Simulation summary

* ScP2 (P6/mmm): MACE-MPA-0 (machine-learned potential) ΔH_f -0.51 eV atom⁻¹
* Ru1 Te2 (Pa-3): DFT-PBEsol lowest optical phonon frequency at Γ (imaginary shown as negative) 100.6 1/cm
* Co1 Mn1 Ni6 (C2/m), -1% biaxial strain in the (001) plane: DFT-PBE V/N 11.0 Å^3/atom
* SiC (Amm2): PET-OMAD-S (machine-learned potential) lowest optical phonon frequency at Γ (imaginary shown as negative) 186.0 1/cm
* Ba3 O9 Ti2 Zr1 (Pmm2), at 1.5 GPa: DFT-PBEsol V/N 13.3 Å^3/atom
* H3 Mg3 N1 (Pm-3m): DFT (LDA) computed VBM–CBM gap 3.34 eV
* TiNiGe2Si2 (C2): PET-OMat-S (machine-learned potential) V/N 14.6 Å^3/atom
* CdMn3Te4 (P-3m1): MACE-MPA-0 (machine-learned potential) bulk modulus 42 GPa
* delta-NbN, at 9 GPa: PET-OMAD-S (machine-learned potential) bulk modulus 355 GPa [lab value: NbN (Fm-3m) at ambient pressure: bulk modulus 292 GPa (single crystal, from measured single-crystal elastic constants)]
* Mo1 S2 Se2 Ta1 (P3m1), +2.25% shear strain between [1-100] and [11-20]: rev-vdW-DF2 computed VBM–CBM gap 0.00 eV
* 4H-Ge (P6_3/mmc), +1.8% shear strain between [1-100] and [11-20]: DFT-PBE lowest optical phonon frequency at Γ (imaginary shown as negative) 46.56 1/cm
* ordered MgTe0.75Se0.25 (P-43m): DFT-PBEsol CBM effective mass 0.19 m0
* Mg1 N2 Sn1 (P3m1), at 16 GPa: hybrid DFT (HSE06) computed direct gap E_g,dir 1.227 eV [lab value: Mg1 N2 Sn1 (alloy, Fm-3m) at ambient pressure: band gap 2.3 eV]
* ordered Ga0.5Al0.5P (P-4m2), -0.75% uniaxial strain along [100]: PBE+D3(BJ) energy relative to the unstrained structure 0.465 meV/atom, stress along the uniaxial loading direction (positive for tension) -0.987 GPa
* ordered Sn0.5Ge0.5O (Cm): rev-vdW-DF2 V/N 16.6 Å^3/atom
* CaPt2P2 (I4/mmm): DFT (r2SCAN) V/N 16.9 Å^3/atom
* ordered In0.5Al0.5N (P3m1): MACE-MPA-0+D3(BJ) (machine-learned potential) V/N 12.9 Å^3/atom
* Cd5 S3 Se3 Zn1 (P3m1), -1% biaxial strain in the (0001) plane: DFT (r2SCAN) V/N 25.8 Å^3/atom
* Mo1 S2, 2D sheet, -0.8% uniaxial strain in its plane, at right angles to a shortest lattice vector: non-SCC DFTB+LJ (tight binding) (remark: without LO-TO splitting) highest phonon wavenumber at q = 0 (without LO–TO splitting) 729 1/cm
* Ga1 Ni5 Zn4 (P4/m), -2.4% uniaxial strain along [001]: DFT-PBE unit-cell edge length a 6.689 Å, lattice constant c 2.711 Å, density 8.554 g/cm3, nearest-neighbor distance averaged over all atoms 2.492 Å, shortest Ni–neighbor distance in the first coordination shell 2.475 Å, longest center-to-vertex distance in the Ni coordination polyhedron 3.082 Å
* ordered ScAsSe0.5S1.5Te, 2D sheet: RPBE computed direct gap E_g,dir 1.322 eV
* Cu2 In3 (C2/m): PET-MAD-S 1.6 (machine-learned potential) lowest optical phonon frequency at Γ (imaginary shown as negative) 38.15 1/cm
* C1 Ge2 O6 (C222), at 2.5 GPa: HSE06@PBE computed VBM–CBM gap 5.33 eV
* Au1 In8 Ni1 (C222): MACE-MPA-0 (machine-learned potential) lowest optical phonon frequency at Γ (imaginary shown as negative) 38.62 1/cm
* TiNbCP (R3m): DFT (r2SCAN) computed VBM–CBM gap 0.00 eV
* ordered In0.5Ga0.5S0.5Se0.5 (P3m1): DFT (LDA) (remark: doubtful: it includes the strain energy of another functional's geometry) ΔH_f -0.55 eV atom⁻¹
* Pb1 Si1 Sn2 (P3m1): DFT-PBE V/N 33.7 Å^3/atom
* Ag1 Al5 Ti2 (P2): DFT-PBEsol V/N 16.1 Å^3/atom
* Pb1 Se1 (Cmcm): DFT (r2SCAN) computed direct gap E_g,dir 1.134 eV [lab value: Pb1 Se1 (rocksalt, Fm-3m): smallest direct gap 0.29 eV (300 K)]
* MgLa2SiO6 (P4/mmm): SevenNet-l3i5 (machine-learned potential) bulk modulus 178 GPa
* Fe3 Mn1 (C2/m), at 2 GPa: DFT (r2SCAN) magnetic moment per atom 2.81 μB/atom
* alpha-CsCl (Pm-3m), +0.75% biaxial strain in the (001) plane: DFT-PBE energy relative to the unstrained structure 0.450 meV/atom, mean in-plane stress (negative in compression) 0.265 GPa